formula; symmetry; case; measured; method; remark; result
ZrW2MoN4; P2/m; -; -; PBEsol; -; volume 10.4 Å³ per atom
SnTiSi2O8; I-4m2; -; -; PBEsol; -; formation energy -2.56 eV per atom
FeCoNi2; R-3m; -1.5% biaxial strain in the (0001) plane; -; AM05; -; volume 10.3 Å³ per atom
SrMnBi2; I-4m2; +2.25% uniaxial strain along [110]; unstrained SrMnBi2 (I4/mmm): ordered moment 3.75 μB (single crystal, for Mn, 10 K, single-crystal neutron diffraction); PBE; -; largest spin moment on one atom 3.799 μB
ordered In0.4Ga0.2Al0.4Sb; R3m; -; -; r2SCAN+rVV10; doubtful: it includes the strain energy of another functional's geometry; formation energy -0.18 eV per atom
Co4Hf4Si7; I4/mmm; -; -; r2SCAN; -; density of states within about 0.4 eV of the Fermi level 0.400 states/eV per atom
GeSi3O8; C2; +2% biaxial strain in the (001) plane, other dimensions held; -; HSE06@PBE; -; calculated band gap 6.76 eV
Ca4PSbO; Cmcm; Amm2 ordered phase, 78% dissimilar pairs; -; PBEsol; -; volume 23.2 Å³ per atom
SnS2 (tin(IV) sulfide); -; nanosheet, biaxially strained in plane by +1.5%; -; PBEsol; -; ionization energy 6.92 eV
TiHfCN; P4/mmm; under biaxial strain of +2.25% in the (001) plane, other dimensions fixed; -; MACE-MPA-0 (machine-learned potential); without LO-TO splitting; highest zone-center phonon 537 cm⁻¹
ordered GaP0.25As0.25Sb0.5; P1; Cm ordered phase, 54% dissimilar pairs; -; PBE; -; "lattice constant a 4.184 Å; lattice constant b 7.262 Å; lattice constant c 7.233 Å; density 5.036 g/cm³; mean distance to the nearest neighbour 2.498 Å"
ordered Ba0.5Ca0.5Ga2O4; Imm2; under biaxial strain of +2% in the (001) plane; -; HSE06@PBE; -; calculated band gap 4.82 eV
Ru5Cu2Al3; P2/m; under 5 GPa; -; PW91; -; volume 13.1 Å³ per atom
TiSSe; -; nanosheet, -2.4% in-plane uniaxial strain perpendicular to the shortest lattice vector; -; PBEsol; -; "density of states within about 0.2 eV of the Fermi level 0.240 states/eV per atom; energy relative to the unstrained cell 4.561 meV/atom; uniaxial stress, positive in tension -1.719 N/m"
Bi2Te2S; -; nanosheet, biaxially strained in plane by +4%; -; PET-OMAD-S+D3(BJ) (machine-learned potential); -; "energy relative to the unstrained cell 20.05 meV/atom; mean in-plane stress, positive in tension 2.429 N/m"
MgZnO2; R-3m; -2.25% uniaxial strain along [0001], other dimensions held; -; r2SCAN; without LO-TO splitting; highest zone-center phonon 573 cm⁻¹
ordered Ba0.5Sr0.5ZrO3; Amm2; -; -; PBEsol; -; electron effective mass 0.53 electron masses
GaAl3O6; R3; -1% uniaxial strain along [0001]; GaAl3O6 (alloy, R-3c): band gap 7.88 eV (film, XPS energy-loss onset); PBE; -; calculated smallest direct gap 4.599 eV
Cd6S5Se; Cm; under biaxial strain of +2% in the (001) plane; -; RPBE; -; "energy relative to the unstrained cell 4.297 meV/atom; mean in-plane stress, positive in tension 1.220 GPa"
TiN (titanium mononitride); -; -; -; LDA; without LO-TO splitting; highest zone-center phonon 553 cm⁻¹
HfVNiSi2; I-4m2; in the unit cell of HfTiNiSi2; -; PBEsol; -; "mean distance to the nearest neighbour 2.479 Å; mean distance from the V site to its 8 nearest neighbours 2.525 Å"
Na2YSe2F; Cmmm; -; -; HSE06@PBE; -; calculated smallest direct gap 2.457 eV
ordered MgS0.6Se0.4; Cm; -; -; PET-OMat-S (machine-learned potential); -; lowest optical phonon at the zone centre (negative if imaginary) 64.06 cm⁻¹
ZnTe (zinc telluride); P63mc; under biaxial strain of -1% in the (0001) plane; -; PBEsol; -; "energy relative to the unstrained cell 2.154 meV/atom; mean in-plane stress, positive in tension -1.120 GPa"
rock-salt MgS; Fm-3m; +2.25% biaxial strain in the (111) plane; unstrained MgS (rock salt, Fm-3m): static permittivity 11; PBE+D3(BJ); -; static dielectric constant 15.6
CdSe (cadmium selenide); -; nanosheet; -; r2SCAN; doubtful; electron affinity 4.45 eV
TlPbCr2F9; C2/c; -; -; PBE+U; -; magnetic moment 0.00 μB per atom
Zn3S2Se; P3m1; under biaxial strain of -1.5% in the (0001) plane; -; Stillinger-Weber (force field); -; volume 20.5 Å³ per atom
HfWTi2Si4; Pm; -; -; PBE; -; volume 15.3 Å³ per atom
hcp Cu; P63/mmc; +0.8% biaxial strain in the (0001) plane; -; SevenNet-0 (machine-learned potential); -; "energy relative to the unstrained cell 0.948 meV/atom; mean in-plane stress, positive in tension 1.596 GPa"
RbPbI2Br; Pmmm; under 8 GPa; -; HSE06; -; calculated band gap 0.75 eV
HfZrTi4N6; C2/m; uniaxially strained by +0.8% along [001]; -; r2SCAN; -; "longest distance from Zr to its first shell of neighbours 2.248 Å; mean transverse strain -0.184 %"